Calculated properties

Measurements on K2Zn(CN)4 (Fd-3m) find a volume of 22.41 Å³/atom (diffraction).
Q: What does AM05 give for spinel-type K₂Zn(CN)₄?
A: The atomic volume is 23.0 A^3/atom.

In experiments on CuCl (F-43m), the highest zone-centre phonon is 166 cm⁻¹ (4.2 K, inelastic neutron scattering).
Task: estimate the r²SCANh result for γ-CuCl (remark: without LO-TO splitting).
Answer: highest optical phonon frequency at Γ 158 1/cm

Experimentally, BP (F-43m) has a bulk modulus of 173 GPa (zinc blende, elastic measurements).
Q: What does LAK give for zincblende BP (F-43m)?
A: The bulk modulus K is 167 GPa.

Q: What does DFT (PBEsol) give for alpha-GeSe (Pnma)?
A: The high-frequency dielectric constant is 20.9.

Task: estimate the DFT (PBE) result for half-Heusler YPtSb.
Answer: enthalpy of formation -1.22 eV per atom

Experiment gives NiAl (Pm-3m) a formation enthalpy of -117 kJ/mol.
Task: estimate the revTPSS result for B2 NiAl (Pm-3m).
Answer: enthalpy of formation -0.65 eV per atom

Task: estimate the DFT (PBE) result for L21 Co₂TiSi.
Answer: spin moment of titanium 0.01 μ_B

In experiments on BaH2 (Pnma), a = 6.81, b = 4.168, c = 7.87 Å (powder X-ray diffraction, on the paper's own axes).
Q: What does r²SCAN+D4 give for orthorhombic BaH₂ (Pnma)?
A: The unit-cell parameter a is 6.754 Å, the lattice parameter b is 4.133 Å and the cell length c is 7.817 Å.